First-principles data

Formula; Symmetry; System; Method; Remark; Result; experiment
stannite CuZn₂GaSe₄; -; -; r2SCAN+rVV10; -; volume 22 Å³/atom; -
Ce4 O10 Zr1; R3̄m, rhombohedral; -; r2SCAN+rVV10; -; volume 13 Å³/atom; -
Ni2TaAl; Fm-3m; -; revTPSS; -; E_form -0.5 eV/atom; -
Bi2 Pb1 Se4; R3̄m, rhombohedral; -; an optimally tuned hybrid (PBE-based); -; "tuned fraction of short-range exact exchange 22.1 %; ⟨r²⟩ − ⟨r⟩² of the Wannier function used for tuning 4.75 Å²"; -
Al1 K1 Te2; I4/mcm, tetragonal; -; r2SCAN; -; "electron-phonon coupling strength calculated with r2SCAN at a hole concentration of 0.05 per atom 0.339; r2SCAN logarithmically averaged phonon energy ħω_log at a doping of 0.05 holes per atom 10.2 meV; r2SCAN-based critical temperature for superconductivity in anisotropic theory under p-type doping of 0.05 holes per atom 0.1 K; r2SCAN-calculated critical temperature for superconductivity at a hole doping level of 0.05 per atom 0.1 K"; -
MoO(PO4); P4/n; -; r2SCAN+U+rVV10; the magnetic order is undecided; net magnetic moment μ 0.1 Bohr magnetons per atom; -
Cs1 Er1 S2; R3̄m, rhombohedral; -; r2SCAN+rVV10; -; E_form -2.2 eV/atom; -
Ga1 O3 Sc1; C2/m, monoclinic; -; HSEsol; -; volume 12 Å³/atom; -
AgAlO2; P63/mmc; -; r2SCAN0; -; E_form -2.2 eV/atom; -
BaZnO2; P3121; -; TASK; -; theoretical band gap 4.0 eV; -
(101) Ca1 Ge1 Pt1 surface; Pnma, orthorhombic; -; r2SCAN; -; electron work function 2.9 eV; -
Mg3Te2S; Cc; -; r2SCAN+rVV10; -; "κL along a at 300 K (BTE, r2SCAN) 7.61 W/m-K; κL along b at 300 K (r2SCAN, phonon BTE) 6.35 W/m-K; κL,c(300 K) from DFT (r2SCAN) + phonon BTE 7.42 W/m-K; phonon mean-free-path at a normalised accumulated thermal conductivity of 0.5 at 300 K (Peierls–Boltzmann equation, r²SCAN) 126.3 nm; lattice contribution to the thermal conductivity at 300 K (directional average, single isotope per element, r2SCAN + BTE) 7.34 W/m-K; Γ_4ph/Γ_total of heat-carrying phonons at 300 K (r2SCAN, BTE) 12.8 %"; -
Co1 Ga3 Nb2; P6₃/mmc, hexagonal; -; r2SCAN; -; E_form -0.4 eV/atom; -
cubic double perovskite barium magnesium tungstate; -; temperature: 300, mass of: Mg, mass: 65.4; Boltzmann equation in r2SCAN, with Mg's mass set to 65.4; -; "coherence fraction κC/(κP + κC) at 300 K from r2SCAN BTE calculations with one element's mass modified 3.73 %; four-phonon contribution to the total scattering rate of heat-carrying phonons at 300 K with one element's mass modified (BTE, r2SCAN) 6.7 %; phonon MFP at 50% κL accumulation at 300 K from the r2SCAN BTE with the atomic mass of one element modified 26.9 nm; lattice thermal conductivity along the a axis at 300 K from the Boltzmann transport equation in r2SCAN with the atomic mass of one element changed 6.64 W/m-K; b-direction κph at 300 K from the Peierls–Boltzmann equation at the r²SCAN level, with one element assigned a different atomic mass 6.64 W/m-K; lattice thermal conductivity along the c axis at 300 K (BTE, r2SCAN, one element's mass modified) 6.64 W/m-K"; -
(131̄) Lu6 S1 Te2 surface; P2₁/c, monoclinic; -; r2SCAN; -; electron work function 3.3 eV; -
Ca1 O3 Sr2; Fddd, orthorhombic; -; r2SCAN; -; LTC in the direction of easiest heat flow at 300 K from the phonon Boltzmann equation at the r2SCAN level 6.66 W/m-K; -
Ta2WRu; Fm-3m; -; PBEsol with the coupling to phonons, with spin-orbit coupling; -; electronic heat capacity coefficient γel (SOC included) 2.48 mJ/(mol K²); -
Mg3NiO4; Pm-3m; -; Boltzmann equation in r2SCAN+U; -; "off-diagonal share of the phonon thermal conductivity at 600 K in an r2SCAN+U BTE calculation 4.90 %; mean relative phonon linewidth at 600 K (BTE, r2SCAN+U) 2.31 %"; -
Cu1 Sc1 Si1; P6̄2m, hexagonal; -; r2SCAN; -; "width of the energy window where the principal components of Re ε differ in sign 0.00 eV; C*ab 2; L* 75; a* 0.00; b* (yellowness/blueness) 2; smallest principal value of ħω_p 1.79 eV"; -
ScIr3B2; P6/mmm; -; PBEsol; -; volume 13 Å³/atom; -
ordered Bi₂Te₁.₅S₁.₅; R3m, rhombohedral; -; r2SCAN+rVV10; -; static k value 65; -
Hg1 Pb4; R3̄m, rhombohedral; -; PBEsol; -; bulk resistivity at room temperature 21 micro-ohm cm; -
lead bismuth oxyiodide (PbBiO₂I); I4mm, tetragonal; -; r2SCAN with spin-orbit coupling; -; r²SCAN bandgap Eg with SOC 1.66 eV; -
Al3 Co7; C2/m, monoclinic; -; r2SCAN+DMFT at 600 K with a fixed double counting; -; "resistivity change with the assumed scattering rate scaled by 0.1 11 %; κel (DMFT, PM phase, T = 600 K) 8.9 W/m-K"; -
As2 Be1; I4₁22, tetragonal; -; r2SCAN; -; "D_calc 4.85 g cm⁻³; decomposition energy ΔEd (compound minus competing phases) 256 meV/atom; cohesive energy of the solid 3.16 eV/atom"; -
Ba5 Bi2 O2; P4/mmm, tetragonal; -; r2SCAN with spin-orbit coupling; -; r²SCAN bandgap Eg with SOC 0.00 eV; -
Au2 Ba1 Sr2; P2₁/m, monoclinic; -; r2SCAN; -; "D_calc 6.48 g cm⁻³; decomposition energy ΔEd (compound minus competing phases) 27 meV/atom; cohesive energy of the solid 3.15 eV/atom; DOS at the Fermi level 0.64 per eV per atom"; -
potassium metaantimonate (KSbO₃); R3̄, rhombohedral; -; optB86b-vdW; -; E_form -1.7 eV/atom; -
Cl4 Cu1 In1; P4̄2c, tetragonal; -; r2SCAN+rVV10; -; "pressure derivative of the average refractive index (dn/dP) 34.88 10⁻³ per GPa; maximum stress-optic coefficient 52.21 per TPa; max. AOFM for longitudinal acoustic waves 59.89 10⁻¹⁵ s³/kg; highest value of the Brillouin figure n⁷p²/(ρv) 648 10⁻⁹ m² s/kg"; -
La2IrAu; P21/m; (100) surface; r2SCAN; -; surface energy 0.8 J m⁻²; -
Bi1 O3 Y1; R3c, rhombohedral; -; r2SCANh; -; "high-frequency relative permittivity 4.53; frequency of the softest optical mode at the Brillouin-zone center 77 cm-1; highest zone-centre phonon wavenumber with the longitudinal-optical (LO) correction 625 cm-1"; -
calcium manganese oxide (CaMnO₃); Pnma, orthorhombic; -; Boltzmann equation in r2SCAN+U; without scattering by spins; "ratio of maximum to minimum directional lattice thermal conductivity at 300 K from the Boltzmann transport equation with r2SCAN+U 1.06; minimum over directions of the lattice thermal conductivity κl at 300 K from Boltzmann transport using r2SCAN with a Hubbard U correction 8.45 W/m-K; average κ_lat (r2SCAN+U, 300 K) 8.77 W/m-K"; thermal conductivity = 3.5 W/(m K) (polycrystal, 295 K)